First-principles data

[GGA-PBEsol] GeSi [Pmma], at 6 GPa: calculated minimum direct band gap = 0.391 eV
[DFT-LDA] HfO₆Pb₂Ti [P4/mmm]: calculated minimum direct band gap = 1.593 eV
[HSE] Sn2TiS3Se3, sheet: calculated minimum direct band gap = 1.269 eV
[WC] cubic ZrO2 [Fm-3m]: calculated minimum direct band gap = 3.709 eV; vs experiment: ZrO2 (monoclinic, P21/c): smallest direct gap = 5.3 eV (electron energy loss spectroscopy)
[HSE06@PBE] MgTe₂Zn [Cm]: calculated minimum direct band gap = 2.395 eV
[PBE+D3(BJ)] I₈TiZr [C2]: calculated minimum direct band gap = 1.058 eV
[GGA-PBEsol] AlGaIn₂N₄ [P3m1], -0.8% strain applied along the [112̄0] axis: calculated minimum direct band gap = 0.575 eV
[GLLB-SC] BaO₉Pb₂Zr₃ [Amm2], +2% strain applied along the [100] axis: calculated minimum direct band gap = 5.711 eV
[HSE] GeO₄Sn [P3̄m1], biaxially strained by +1% in the (0001) plane: calculated minimum direct band gap = 2.789 eV
[DFT-LDA] AgI₂In, 2D sheet, uniaxial strain of +1.6% parallel to the shortest primitive vector: calculated minimum direct band gap = 1.979 eV
[HSE03] Se₅TaV [Pm], biaxially strained by +1% in the (001) plane: calculated minimum direct band gap = 0.800 eV
[r²SCAN+D3(BJ)] Cd₄SSeTe₂ [P3m1]: calculated minimum direct band gap = 0.577 eV
[HSE] InSbSe2Te [R3m], on the lattice of BiSbSe2Te: calculated minimum direct band gap = 1.293 eV
[GW (G0W0 from PBE)] AgCl [F-43m]: calculated minimum direct band gap = 2.816 eV; vs experiment: AgCl (Fm-3m): smallest direct gap = 5.1 eV (roughly, at an unstated temperature, from the absorption edge)
[PBE0@PBE] Ge₃N₄O₂Si [P1], +1.6% strain applied along the [010] axis: calculated minimum direct band gap = 5.251 eV
[HSE] cubic BZO, at 4.5 GPa: calculated minimum direct band gap = 5.008 eV; vs experiment: BaZrO3 (cubic perovskite, Pm-3m) at ambient pressure: smallest direct gap = 4.89 eV (UV-visible transmittance)